First-principles data

NiAl$_{2}$O [No. 119]; r²SCAN; density: 4.51 g/cc; energy relative to the most stable decomposition products: 299 meV atom⁻¹; cohesive energy E$_{c}$: 5.13 eV/atom; electronic density of states at the Fermi level N(E$_{F}$): 0.26 per eV per atom
Ti$_{6}$PdAu [No. 210]; r²SCAN; atomic volume: 16.3 Å^3/atom
GaMoTe3 [P3]; HSE06; computed smallest valence-to-conduction band separation at the same k-point: 1.47 eV; computed band gap with SOC: 1.30 eV
WRe$_{3}$C$_{2}$ [No. 187]; r²SCAN; shear modulus μ: 271 GPa; Young's modulus: 666 GPa
CdInAlGeP$_{4}$ [No. 7]; HSE06; magnetic moment per atom: 0.00 μB per atom
Tl2Fe2O7 [Fd-3m]; r²SCAN; density: 8.81 g/cc; cohesive energy E$_{c}$: 4.15 eV/atom
Ta$_{2}$W$_{2}$O$_{11}$ [No. 166]; DD-r2SCANH with spin-orbit coupling; DD-r²SCANH direct–fundamental gap difference E$_{g}$,dir − E$_{g}$: 0.00 eV
Ca$_{5}$EuMn$_{2}$N$_{6}$ [No. 6]; r²SCAN; atomic volume: 16.1 Å^3/atom
Ta9N4 [R-3m]; r²SCAN; density: 15.66 g/cc; energy relative to the most stable decomposition products: 15 meV atom⁻¹; cohesive energy E$_{c}$: 7.92 eV/atom; electronic density of states at the Fermi level N(E$_{F}$): 0.38 per eV per atom
Cs$_{2}$La$_{2}$S$_{3}$ [No. 164]; rev-vdW-DF2; density: 4.21 g/cc; energy relative to the most stable decomposition products: 32 meV atom⁻¹; electronic density of states at the Fermi level N(E$_{F}$): 0.53 per eV per atom
Au$_{9}$Ti$_{24}$N$_{16}$ [No. 8]; r²SCAN; shear modulus μ: 88 GPa; Young's modulus: 231 GPa
GeAs [C2/m]; r2SCANh; computed smallest valence-to-conduction band separation at the same k-point: 2.32 eV; computed band gap with SOC: 1.84 eV; density: 4.69 g/cc; energy relative to the most stable decomposition products: 17 meV atom⁻¹ [measured: GeAs (monoclinic layered, C2/m): band gap 0.8 eV (single crystal, 77 K, scanning tunnelling spectroscopy); GeAs (tetragonal high-pressure phase (distorted NaCl), quenched, I4mm): density 6.1 g/cm³ (X-ray density)]